Relaxed structures from a DFT study of interstitial Zn in La2O3 (P-3m1)

They can include metastable forms and reference structures, such as a clean host or a free molecule. Learned potentials proposed many of the starting structures, and made any amorphous part.

A periodic cell (La48O72Zn, charge -3, atomic moments summing to 0.5 μB), relaxed in r2SCAN:
121
Lattice="-11.8058 -6.8161 0 0 -13.6322 0 -7.8705 0 12.2532" pbc="T T T"
O -3.962 -13.602 0.013
O -2.066 -10.264 0.046
O -9.849 -10.217 0.036
O -11.837 -13.561 0.073
O -5.873 -10.272 0.064
O -1.929 -3.395 0.059
O -10.231 -16.843 0.2
O -7.843 -7.226 0.198
O -5.528 -3.199 0.175
La -7.87 -4.551 1.431
La -11.853 -18.12 1.522
La -9.941 -14.787 1.509
La -5.86 -14.785 1.516
La -11.815 -11.357 1.538
La -9.776 -7.996 1.512
La -5.942 -8.005 1.54
La -2.016 -7.936 1.539
La -3.917 -4.448 1.522
La -7.859 -11.394 1.551
La -3.958 -11.353 1.557
La -1.934 -1.107 1.554
O -7.889 -15.907 2.081
O -9.843 -5.678 2.093
O -5.893 -5.675 2.094
O -9.843 -12.488 2.196
O -5.907 -12.508 2.233
O -2.002 -12.488 2.228
O -11.796 -9.078 2.2
O -3.942 -9.101 2.244
O -1.98 -5.67 2.204
O -11.922 -15.872 2.274
O -7.861 -9.182 2.288
O -3.863 -2.195 2.279
O -9.883 -14.802 3.92
O -7.877 -4.545 3.939
O -3.954 -4.488 3.944
O -11.797 -18.178 3.956
O -5.917 -14.788 3.973
O -13.835 -14.734 4.012
O -11.815 -11.353 3.971
O -7.875 -11.414 4.024
O -3.965 -11.357 4.003
O -13.724 -7.922 4.009
O -9.805 -7.947 3.954
O -5.918 -7.936 3.978
La -11.865 -15.901 4.643
La -7.904 -15.902 4.567
La -13.81 -12.471 4.622
La -9.854 -12.535 4.623
La -11.778 -9.074 4.624
La -9.835 -5.679 4.572
La -5.901 -5.662 4.585
La -13.79 -19.28 4.672
La -5.906 -12.525 4.678
La -7.86 -9.123 4.662
La -3.958 -9.093 4.681
La -3.91 -2.224 4.651
O -13.728 -17.034 6.046
O -7.992 -13.761 6.029
O -11.826 -13.627 6.086
O -13.769 -10.208 6.101
O -9.858 -10.233 6.092
O -5.957 -10.185 6.093
O -11.724 -6.821 6.091
O -7.856 -6.774 6.114
O -3.979 -6.685 6.056
O -9.825 -3.429 6.101
O -5.931 -3.413 6.123
O -3.914 -0.022 6.07
La -9.837 -14.785 7.594
La -13.73 -14.727 7.599
La -15.754 -11.351 7.603
La -11.818 -11.351 7.582
La -7.916 -11.334 7.606
La -13.771 -7.947 7.618
La -9.845 -7.928 7.599
La -5.925 -7.929 7.624
La -11.767 -4.542 7.6
La -7.867 -4.547 7.586
La -5.931 -1.21 7.607
La -15.858 -18.148 7.71
O -6.082 -12.631 8.047
O -15.688 -15.734 8.114
O -11.813 -15.91 8.236
O -9.906 -12.535 8.215
O -15.734 -9.077 8.234
O -7.896 -9.066 8.186
O -13.638 -5.722 8.202
O -13.787 -12.455 8.251
O -11.769 -9.099 8.25
O -9.795 -5.698 8.283
O -5.899 -5.617 8.27
O -7.919 -2.3 8.287
O -17.313 -17.283 9.629
O -13.758 -14.674 10.038
O -11.841 -11.369 10.029
O -8.138 -11.398 10.009
O -9.891 -14.798 10.053
O -17.804 -14.544 10.052
O -15.736 -11.279 10.059
O -13.661 -8.072 10.051
O -17.81 -8.03 10.056
O -9.776 -7.987 10.057
O -11.644 -4.552 10.057
O -7.87 -4.527 10.069
Zn -15.688 -18.301 10.51
La -7.733 -9.18 10.639
La -18.041 -19.383 10.658
La -11.88 -15.926 10.713
La -15.836 -15.632 10.664
La -9.97 -12.568 10.737
La -13.814 -12.43 10.731
La -11.693 -9.153 10.733
La -15.745 -8.97 10.703
La -13.41 -5.877 10.707
La -9.728 -5.747 10.744
La -7.953 -2.287 10.749
La -17.688 -12.359 10.754
O -7.996 -13.65 12.205
O -15.744 -13.527 12.201
O -11.698 -6.91 12.215

A periodic cell (La24O36Zn, charge -1, atomic moments summing to 0.5 μB), relaxed in r2SCAN with forces of up to 0.14 eV/Å left:
61
Lattice="7.8705 0 -6.1266 -3.9353 6.8161 -6.1266 3.9353 6.8161 6.1266" pbc="T T T"
O 3.846 9.05 -8.418
O 2.083 5.626 -8.341
O 5.676 5.759 -8.348
La 1.957 7.924 -7.694
La 5.783 7.949 -7.736
La 3.89 4.637 -7.21
O 5.561 9.937 -6.168
O 1.751 3.55 -6.059
O 7.818 6.688 -6.147
O 0.046 6.851 -6.133
O 3.871 6.891 -6.14
O 1.956 10.141 -6.139
O 6.215 3.635 -5.971
O 7.795 11.39 -5.276
La 7.723 8.975 -5.176
La 3.951 2.233 -4.681
La 7.907 2.334 -4.672
La -2.039 5.694 -4.658
La 1.875 5.677 -4.58
La 3.946 8.996 -4.607
La 0.015 9.082 -4.632
La 5.824 12.39 -4.618
La 6.019 5.652 -4.544
O 5.896 1.071 -4.111
O 3.938 4.543 -4.12
O -0.084 4.619 -3.97
O -1.929 7.967 -3.976
O 1.93 7.938 -3.897
O 6.073 7.967 -3.905
O 3.918 11.243 -3.882
O 7.972 4.589 -3.847
Zn 9.078 9.939 -2.989
O 0.103 2.257 -2.231
O 3.986 2.296 -2.228
O 1.956 5.612 -2.191
O 4.025 8.968 -2.2
O 2.031 12.514 -2.179
O 9.931 5.646 -2.076
O 5.887 5.655 -2.134
O -0.005 9.075 -1.992
La -0.135 4.544 -1.564
La 2.017 1.158 -1.545
La 3.911 4.521 -1.519
La 7.885 4.477 -1.462
La 2.054 7.904 -1.527
La 5.957 7.927 -1.489
La 3.972 11.27 -1.494
La 0.115 11.379 -1.53
La 10.029 7.846 -1.352
O 7.972 9.001 -1.049
O 2.241 10.04 -0.155
O 0.177 0.34 -0.107
O 2.054 3.405 0.019
O 3.881 6.789 -0.011
O 7.89 6.414 0.118
La 5.957 5.634 1.49
La 2.002 5.683 1.536
La 3.887 9.109 1.51
O 3.97 4.519 2.136
O 5.932 7.934 2.05
O 1.789 7.93 2.207

A periodic cell (La48O72Zn, charge -1, atomic moments summing to 0.5 μB), relaxed in r2SCAN:
121
Lattice="-11.8058 -6.8161 0 0 -13.6322 0 -7.8705 0 12.2532" pbc="T T T"
O -11.811 -13.59 0.035
O -6.13 -10.039 0.045
O -4.044 -6.763 0.021
O -5.899 -3.419 0.036
O -1.971 -3.421 0.033
O -9.793 -17.016 0.083
O -3.877 -13.997 0.112
O -1.688 -10.025 0.196
La -3.88 -11.389 1.449
La -11.753 -18.077 1.511
La -5.866 -14.79 1.524
La -9.793 -14.75 1.5
La -11.817 -11.377 1.533
La -7.839 -11.333 1.47
La -9.857 -7.966 1.53
La -1.89 -7.967 1.536
La -4.01 -4.584 1.499
La -7.892 -4.51 1.522
La -5.987 -7.962 1.574
La -2.016 -1.236 1.562
O -5.835 -12.496 2.084
O -1.926 -12.532 2.063
O -3.948 -9.106 2.058
O -7.848 -15.899 2.198
O -11.717 -15.816 2.244
O -9.833 -12.461 2.152
O -11.798 -9.125 2.162
O -9.824 -5.702 2.159
O -5.988 -5.697 2.197
O -1.99 -5.662 2.162
O -7.935 -9.086 2.253
O -3.96 -2.35 2.273
O -11.808 -18.095 3.87
O -13.795 -14.812 3.935
O -7.778 -11.394 3.865
O -3.908 -11.358 3.938
O -4.044 -4.622 3.9
O -9.78 -14.748 3.963
O -5.915 -14.743 4.01
O -13.798 -7.965 4.03
O -5.9 -7.98 4
O -9.866 -7.944 4.021
O -7.898 -4.518 3.982
O -11.835 -11.37 4.1
La -13.905 -12.536 4.542
La -13.718 -19.274 4.584
La -11.764 -15.861 4.644
La -7.877 -15.906 4.645
La -9.74 -12.477 4.57
La -5.857 -12.475 4.605
La -3.934 -9.116 4.603
La -11.805 -9.042 4.625
La -9.887 -5.652 4.636
La -5.978 -5.703 4.638
La -7.891 -9.139 4.671
La -3.981 -2.353 4.652
O -14.095 -10.488 6.044
O -9.56 -10.45 6.026
O -11.841 -6.408 6.003
O -13.796 -17.016 6.139
O -9.867 -17.009 6.117
O -15.711 -13.654 6.145
O -11.816 -13.714 6.127
O -5.881 -10.267 6.121
O -5.912 -3.448 6.117
O -15.742 -20.427 6.181
O -7.936 -13.558 6.209
O -7.903 -6.829 6.154
O -11.884 -9.001 7.024
La -11.991 -11.431 7.085
La -15.762 -18.177 7.642
La -15.759 -11.393 7.648
La -13.844 -7.904 7.567
La -7.893 -4.561 7.642
La -11.823 -4.523 7.631
La -5.916 -1.124 7.634
La -13.783 -14.777 7.652
La -9.867 -14.73 7.69
La -7.942 -11.401 7.709
La -9.871 -7.98 7.691
La -5.919 -7.969 7.654
O -15.754 -15.902 8.318
O -11.816 -15.878 8.314
O -13.677 -12.461 8.323
O -5.902 -12.504 8.317
O -15.75 -9.096 8.263
O -7.865 -9.082 8.285
O -13.797 -5.676 8.308
O -9.854 -5.674 8.293
O -5.933 -5.712 8.303
O -7.877 -2.279 8.275
O -10.067 -12.484 8.456
Zn -10.575 -10.612 9.304
O -17.694 -7.973 10.046
O -13.644 -7.997 9.979
O -15.734 -18.167 10.105
O -17.739 -14.79 10.11
O -13.789 -14.751 10.091
O -9.802 -14.822 10.111
O -15.736 -11.391 10.089
O -9.95 -7.82 10.138
O -7.861 -4.555 10.076
O -11.833 -4.549 10.102
O -7.793 -11.455 10.195
La -13.761 -12.493 10.736
La -15.703 -9.093 10.713
La -7.982 -9.124 10.721
La -13.774 -5.705 10.724
La -17.657 -19.359 10.761
La -15.76 -15.896 10.755
La -11.816 -15.915 10.766
La -17.717 -12.523 10.752
La -9.849 -5.625 10.759
La -7.817 -2.304 10.754
La -9.694 -12.684 10.995
O -11.717 -11.43 11.147
La -11.845 -8.978 11.116
O -15.726 -13.632 12.236
O -17.703 -10.219 12.23
O -19.618 -6.924 12.222
O -15.707 -6.887 12.206

A periodic cell (La24O36Zn, charge -1, net moment 1 μB), relaxed in HSE06 with forces of up to 0.13 eV/Å left:
61
Lattice="7.8705 0 -6.1266 -3.9353 6.8161 -6.1266 3.9353 6.8161 6.1266" pbc="T T T"
O 3.842 9.048 -8.421
O 2.074 5.638 -8.33
O 5.675 5.761 -8.341
La 5.775 7.948 -7.752
La 1.947 7.928 -7.704
La 3.881 4.639 -7.21
O 5.551 9.922 -6.171
O 1.744 3.559 -6.058
O 7.823 6.694 -6.148
O 0.044 6.855 -6.133
O 3.866 6.887 -6.138
O 1.955 10.142 -6.135
O 6.228 3.641 -5.97
O 7.791 11.389 -5.281
La 7.705 8.972 -5.195
La 3.951 2.231 -4.682
La 7.909 2.333 -4.668
La -2.045 5.691 -4.644
La 1.869 5.683 -4.57
La 3.945 8.993 -4.607
La 0.015 9.091 -4.622
La 5.821 12.384 -4.597
La 6.023 5.64 -4.538
O 5.892 1.071 -4.114
O 3.934 4.541 -4.119
O -0.086 4.622 -3.962
O -1.927 7.968 -3.979
O 1.927 7.945 -3.897
O 6.068 7.951 -3.929
O 3.917 11.239 -3.876
O 7.982 4.59 -3.847
Zn 9.088 9.919 -2.989
O 0.099 2.264 -2.232
O 3.981 2.299 -2.23
O 1.957 5.616 -2.191
O 4.032 8.967 -2.207
O 2.027 12.511 -2.17
O 9.94 5.645 -2.07
O 5.889 5.651 -2.139
O -0.007 9.077 -1.988
La 2.014 1.162 -1.554
La -0.135 4.553 -1.563
La 3.91 4.523 -1.535
La 7.887 4.475 -1.466
La 2.063 7.907 -1.539
La 5.968 7.927 -1.519
La 3.975 11.265 -1.499
La 0.119 11.377 -1.528
La 10.037 7.838 -1.348
O 7.982 8.998 -1.048
O 2.251 10.031 -0.159
O 0.178 0.356 -0.112
O 2.061 3.409 0.021
O 3.877 6.795 -0.012
O 7.893 6.387 0.125
La 5.959 5.634 1.506
La 3.89 9.115 1.51
La 2.011 5.691 1.551
O 5.933 7.934 2.048
O 3.97 4.522 2.145
O 1.79 7.936 2.212

A periodic cell (La24O36Zn, charge -4), relaxed in HSE06:
61
Lattice="7.8705 0 -6.1266 -3.9353 6.8161 -6.1266 3.9353 6.8161 6.1266" pbc="T T T"
O 3.868 9.075 -8.411
O 2.043 5.754 -8.267
O 5.713 5.798 -8.203
La 1.962 7.984 -7.674
La 5.789 8.028 -7.677
La 3.873 4.77 -7.044
O 3.739 7.035 -6.202
O 5.586 10.051 -6.249
O 0.041 6.888 -6.077
O 6.319 3.599 -6.01
O 1.655 3.708 -5.978
O 7.844 11.411 -5.285
La 7.897 8.921 -5.107
La 7.892 2.256 -4.693
La 3.961 2.171 -4.638
La 6.13 5.597 -4.559
La 1.851 5.722 -4.563
La 3.981 9.04 -4.619
La 0.004 9.054 -4.598
La 5.86 12.335 -4.557
La -2.086 5.628 -4.51
O 3.958 4.554 -4.233
O 5.825 7.789 -4.199
O 5.91 1.052 -4.043
O 8.056 4.496 -3.884
O -0.109 4.684 -3.898
O -1.945 7.934 -3.921
O 1.952 7.968 -3.88
O 3.903 11.279 -3.875
Zn 7.963 9.675 -2.707
O 0.115 2.344 -2.261
O 3.947 2.303 -2.198
O 1.987 5.611 -2.202
O 5.927 5.579 -2.224
O 4.019 8.951 -2.199
O 2.025 12.506 -2.159
O 9.995 5.669 -2.129
O 0.016 9.047 -2.068
La 6.012 7.894 -1.659
La 9.947 7.975 -1.641
La 1.983 1.144 -1.53
La 3.959 4.535 -1.54
La 7.962 4.542 -1.506
La -0.118 4.571 -1.534
La 2.092 7.899 -1.519
La 4.018 11.269 -1.521
La 0.116 11.36 -1.49
O 7.924 9.111 -0.752
O 3.999 6.598 -0.152
O 2.261 10.054 -0.185
O 0.17 0.382 -0.139
O 2.087 3.345 0.019
O 5.859 3.383 -0.016
O 0.084 6.643 -0.016
O 7.891 6.362 0.135
La 2.064 5.619 1.513
La 5.948 5.632 1.479
La 3.939 9.195 1.493
O 2.212 7.803 1.966
O 5.915 7.915 2.071
O 4.009 4.471 2.162

A periodic cell (La24O36Zn, charge -1, net moment 1 μB), relaxed in DD-RSH-CAM with forces of up to 0.13 eV/Å left:
61
Lattice="7.8705 0 -6.1266 -3.9353 6.8161 -6.1266 3.9353 6.8161 6.1266" pbc="T T T"
O 3.842 9.051 -8.421
O 2.071 5.648 -8.331
O 5.675 5.764 -8.343
La 5.768 7.949 -7.754
La 1.946 7.931 -7.707
La 3.878 4.643 -7.212
O 5.545 9.905 -6.157
O 1.743 3.573 -6.066
O 7.825 6.694 -6.148
O 0.046 6.861 -6.126
O 3.851 6.886 -6.145
O 1.959 10.142 -6.134
O 6.254 3.654 -5.975
O 7.793 11.405 -5.307
La 7.679 8.973 -5.214
La 3.949 2.233 -4.676
La 7.913 2.341 -4.66
La -2.044 5.695 -4.64
La 1.87 5.683 -4.574
La 3.939 8.988 -4.601
La 0.014 9.091 -4.622
La 5.819 12.377 -4.59
La 6.028 5.632 -4.537
O 5.889 1.07 -4.127
O 3.938 4.537 -4.129
O -0.09 4.627 -3.97
O -1.927 7.967 -3.971
O 1.921 7.943 -3.892
O 6.058 7.935 -3.937
O 3.917 11.237 -3.871
O 7.989 4.595 -3.839
Zn 9.041 9.869 -2.993
O 0.091 2.266 -2.238
O 3.981 2.302 -2.227
O 1.959 5.612 -2.201
O 4.036 8.956 -2.208
O 2.033 12.517 -2.177
O 5.889 5.66 -2.135
O 9.951 5.651 -2.065
O -0.013 9.082 -1.966
La 2.014 1.165 -1.557
La -0.137 4.554 -1.574
La 3.907 4.524 -1.536
La 7.893 4.479 -1.467
La 2.061 7.906 -1.536
La 5.972 7.937 -1.537
La 3.976 11.258 -1.505
La 0.131 11.378 -1.538
La 10.054 7.831 -1.329
O 7.993 8.982 -1.014
O 2.267 10.021 -0.164
O 0.194 0.384 -0.11
O 2.068 3.404 0.022
O 3.855 6.803 -0.008
O 7.905 6.357 0.13
La 5.967 5.635 1.502
La 3.889 9.117 1.511
La 2.011 5.698 1.563
O 5.937 7.935 2.048
O 3.974 4.524 2.135
O 1.776 7.946 2.237

A periodic cell (La24O36Zn, charge -4), relaxed in DD-RSH-CAM:
61
Lattice="7.8705 0 -6.1266 -3.9353 6.8161 -6.1266 3.9353 6.8161 6.1266" pbc="T T T"
O 3.867 9.072 -8.41
O 2.033 5.756 -8.278
O 5.704 5.806 -8.183
La 1.959 7.986 -7.684
La 5.784 8.039 -7.664
La 3.856 4.784 -7.036
O 3.697 7.039 -6.206
O 5.562 10.052 -6.241
O 0.045 6.91 -6.068
O 6.34 3.599 -6.012
O 1.643 3.742 -5.984
O 7.841 11.412 -5.288
La 7.897 8.908 -5.103
La 7.898 2.251 -4.684
La 3.965 2.172 -4.642
La 6.151 5.585 -4.56
La 1.842 5.735 -4.562
La 3.973 9.033 -4.611
La 0.003 9.053 -4.589
La 5.849 12.324 -4.558
La -2.099 5.637 -4.494
O 3.961 4.556 -4.273
O 5.821 7.781 -4.233
O 5.908 1.044 -4.059
O 8.074 4.485 -3.881
O -0.122 4.702 -3.895
O -1.944 7.932 -3.899
O 1.947 7.975 -3.857
O 3.896 11.273 -3.876
Zn 7.965 9.689 -2.701
O 0.113 2.347 -2.259
O 3.945 2.301 -2.209
O 1.983 5.609 -2.209
O 5.93 5.575 -2.233
O 4.029 8.934 -2.191
O 2.03 12.509 -2.165
O 10.011 5.678 -2.121
O 0.013 9.047 -2.038
La 6.019 7.88 -1.671
La 9.955 7.972 -1.645
La 1.985 1.145 -1.536
La 3.957 4.533 -1.55
La 7.97 4.547 -1.511
La -0.122 4.578 -1.536
La 2.095 7.893 -1.505
La 4.013 11.258 -1.529
La 0.128 11.359 -1.488
O 7.92 9.109 -0.761
O 4.002 6.564 -0.162
O 2.273 10.049 -0.188
O 0.188 0.395 -0.136
O 2.102 3.335 0.021
O 5.847 3.381 -0.014
O 0.096 6.632 -0.004
O 7.888 6.347 0.136
La 2.073 5.615 1.519
La 5.945 5.631 1.476
La 3.937 9.219 1.505
O 2.231 7.802 1.952
O 5.912 7.923 2.054
O 4.013 4.467 2.168

A periodic cell (La24O36Zn, charge -1, atomic moments summing to 0.5 μB), relaxed in r2SCAN:
61
Lattice="7.8705 0 -6.1266 -3.9353 6.8161 -6.1266 3.9353 6.8161 6.1266" pbc="T T T"
O 3.846 9.052 -8.42
O 2.093 5.624 -8.346
O 5.693 5.761 -8.345
La 1.96 7.922 -7.697
La 5.78 7.949 -7.742
La 3.906 4.635 -7.224
O 5.561 9.939 -6.157
O 1.755 3.55 -6.065
O 7.833 6.686 -6.147
O 0.054 6.852 -6.141
O 3.866 6.89 -6.142
O 1.961 10.139 -6.132
O 6.223 3.64 -5.974
O 7.794 11.392 -5.283
La 7.704 8.977 -5.201
La 3.948 2.24 -4.685
La 7.917 2.339 -4.673
La -2.041 5.677 -4.647
La 1.876 5.676 -4.587
La 3.936 8.999 -4.609
La 0.012 9.083 -4.641
La 5.821 12.384 -4.617
La 6.016 5.653 -4.544
O 5.899 1.072 -4.127
O 3.941 4.547 -4.117
O -0.083 4.612 -3.971
O -1.923 7.962 -3.976
O 1.921 7.939 -3.898
O 6.067 7.966 -3.913
O 3.914 11.244 -3.875
O 7.973 4.595 -3.842
Zn 9.044 9.877 -2.993
O 0.099 2.257 -2.233
O 3.99 2.299 -2.226
O 1.958 5.609 -2.195
O 4.023 8.967 -2.203
O 2.037 12.517 -2.185
O 9.937 5.649 -2.069
O 5.883 5.661 -2.125
O -0.01 9.078 -1.98
La -0.13 4.541 -1.564
La 2.019 1.158 -1.547
La 3.906 4.522 -1.517
La 7.885 4.481 -1.46
La 2.05 7.901 -1.529
La 5.958 7.939 -1.499
La 3.975 11.271 -1.49
La 0.125 11.382 -1.536
La 10.041 7.842 -1.326
O 7.982 8.998 -1.047
O 2.244 10.038 -0.158
O 0.198 0.343 -0.103
O 2.056 3.4 0.018
O 3.849 6.803 0.005
O 7.891 6.405 0.12
La 5.958 5.637 1.488
La 1.997 5.699 1.547
La 3.882 9.107 1.509
O 5.929 7.937 2.045
O 3.967 4.52 2.132
O 1.765 7.953 2.24

A periodic cell (La24O36Zn, charge -1, atomic moments summing to 0.5 μB), relaxed in r2SCAN with forces of up to 0.13 eV/Å left:
61
Lattice="7.8705 0 -6.1266 -3.9353 6.8161 -6.1266 3.9353 6.8161 6.1266" pbc="T T T"
Zn 4.57 6.309 -9.114
O 3.899 9.182 -8.356
O 2.008 5.452 -8.342
La 2.032 7.841 -7.686
La 5.907 8.171 -7.475
La 3.873 4.463 -7.203
O 5.922 5.813 -7.187
O 5.527 10.21 -6.236
O 5.891 3.149 -6.059
O 0.135 6.841 -6.149
O 3.585 6.975 -5.974
O 7.89 11.279 -5.271
La -1.791 5.602 -5.19
La 5.926 5.714 -4.687
La 3.868 9.092 -4.673
La 5.934 12.426 -4.651
La 3.984 2.193 -4.577
La 7.874 2.222 -4.618
La -0.023 9.117 -4.583
La 7.998 9.072 -4.614
La 1.942 5.795 -4.542
O 3.936 4.541 -4.116
O 7.87 4.578 -4.076
O 5.961 7.978 -4.113
O 5.881 1.028 -3.964
O 3.903 11.391 -3.98
O -0.094 4.683 -3.913
O -1.863 7.804 -3.918
O 1.879 8.019 -3.854
O 4.015 9.033 -2.292
O 3.997 2.296 -2.187
O 0.057 2.411 -2.2
O 5.858 5.712 -2.23
O 9.796 5.726 -2.174
O 7.858 9.219 -2.209
O 1.997 5.677 -2.136
O -0.013 9.189 -2.073
O 1.981 12.5 -1.996
La 5.932 7.953 -1.574
La 3.993 11.259 -1.614
La 1.963 1.232 -1.533
La 3.968 4.538 -1.526
La -0.009 4.607 -1.494
La 7.827 4.575 -1.547
La 2.02 7.997 -1.47
La 9.896 8.03 -1.494
La -0.07 11.451 -1.528
O 0.02 0.328 -0.154
O 2.016 3.37 -0.011
O 5.861 3.484 0.019
O 4.01 6.849 -0.009
O 7.818 6.838 -0.008
O 2.386 10.064 -0.041
O 5.865 10.131 -0.008
O 0.342 7.03 0.117
La 1.979 5.746 1.498
La 5.894 5.692 1.498
La 4.007 9.139 1.523
O 3.937 4.583 2.139
O 5.932 7.922 2.227
O 2.073 7.993 2.247
